DFT results

GeSnO4 [Cmmm], +3% uniaxial deformation along [010]
functional: DFT-PBEsol
lattice parameter a: 6.477 Å
unit-cell parameter b: 6.759 Å
c-axis lattice parameter: 3.034 Å
density ρ: 6.384 g/cm^3
average distance from each atom to its closest neighbor: 1.937 Å
min. Sn–1NN distance: 2.026 Å

Cs4CdNi3F12 [R-3m], +3.6% biaxial strain in the (0001) plane, other dimensions held
functional: DFT-PBEsol
remark: doubtful
me*: 7.33 m_e

ZrSiC2 [Cm], [001] axis strained by -3%, remaining dimensions unchanged
functional: DFT (LDA)
remark: doubtful: the gap is so narrow that the bands may be crossed or inverted
calculated E_gap: 0.10 eV

CdHg [P-6m2]
functional: rSCAN
density of states within about 0.2 eV of the Fermi energy: 0.304 states/eV per atom
Fermi-surface average of vF: 12.74 10⁵ m/s

MgCuO2 [P-6m2]
functional: DFT-PBEsol
volume: 10.8 A^3/atom

Zn2SeTe [P3m1], ε_biax = +3% in the (0001) plane
functional: HSE06@PBE
calculated E_gap: 1.31 eV
lab value: unstrained ZnSe0.5Te0.5 (alloy, F-43m): band gap = 2.12 eV

SnS2, sheet, +4.5% biaxial strain in its plane
functional: rSCAN
calculated E_gap: 1.90 eV

MnFePtNi [Pmmm], ε_biax = +1% in the (001) plane
functional: DFT-PBE
distance from Ni to its farthest first-shell neighbor: 2.673 Å
strain along the (001) plane normal: -1.256 %

Ru5CoSi2Ge [Amm2]
functional: PET-OMat-S (machine-learned potential)
B0: 231 GPa

MgZr3 [Pm-3m]
functional: CHGNet 0.3.0 (machine-learned potential)
volume: 22.6 A^3/atom

BiSbSe2Te, sheet
functional: HSE06@PBE
electron affinity: 4.48 eV

chalcopyrite AgGaSe2
functional: WC
calculated direct band gap: 0.232 eV
lab value: band gap = 1.79 eV (single crystal, 80 K, optical absorption edge)

Mn6GaBi [P-6m2], -0.8% uniaxial deformation along [0001]
functional: DFT-PBE
lattice parameter a: 5.431 Å
c-axis lattice parameter: 4.240 Å
density ρ: 9.327 g/cm^3
average distance from each atom to its closest neighbor: 2.528 Å
min. Mn–1NN distance: 2.379 Å
distance from Mn to its farthest first-shell neighbor: 3.052 Å

ThIrIn [P-62m]
functional: DFT-PBEsol
formation energy from the elements: -0.75 eV/atom

InSbS2 [R-3m]
functional: PET-OMAD-S (machine-learned potential)
B0: 51 GPa

Ti2Pt2SiGe [P-4m2]
functional: DFT-r2SCAN
formation energy from the elements: -1.02 eV/atom

SrAg2Ge2 [I4/mmm]
functional: DFT-PBEsol
formation energy from the elements: -0.38 eV/atom

FeCoPdCu [Pmmm]
functional: BLYP
magnetic moment per atom: 1.20 μB per atom

cubic RbCdF3, under +2.25% shear between [001] and [110]
functional: DFT-PBEsol
lowest optical-branch frequency at the BZ center (negative for an imaginary mode): 49.14 cm-1
mean electronic dielectric constant ε∞: 2.455
n∞ (orientational average): 1.567

BaSrTi2O6 [P4/mmm], -1.5% biaxial strain in the (110) plane, other dimensions held
functional: DFT-PBEsol
me*: 0.54 m_e

VSi5C6 [P-4m2], +0.75% uniaxial deformation along [001]
functional: PET-OMAD-S (machine-learned potential)
volume: 10.6 A^3/atom

L10 NiPd [P4/mmm], P4/mmm ordering, 67% unlike pairs
functional: DFT-PBE
calculated E_gap: 0.00 eV

Ga4SeS3 [P3m1], ε_biax = +1.2% in the (0001) plane
functional: PET-OMAD-S+D3(BJ) (machine-learned potential)
E_strained − E_unstrained: 2.583 meV per atom
half-trace of the in-plane stress tensor (compression negative): 1.595 GPa

c-Si
functional: DFT-PBE
density ρ: 2.273 g/cm^3
average distance from each atom to its closest neighbor: 2.371 Å
lattice parameter a: 5.475 Å
closest interatomic contact involving silicon: 2.371 Å
lab value: density = 2.34 g/cm³ (diamond, theoretical (fully dense)), a = 5.43 Å (diamond, 300 K)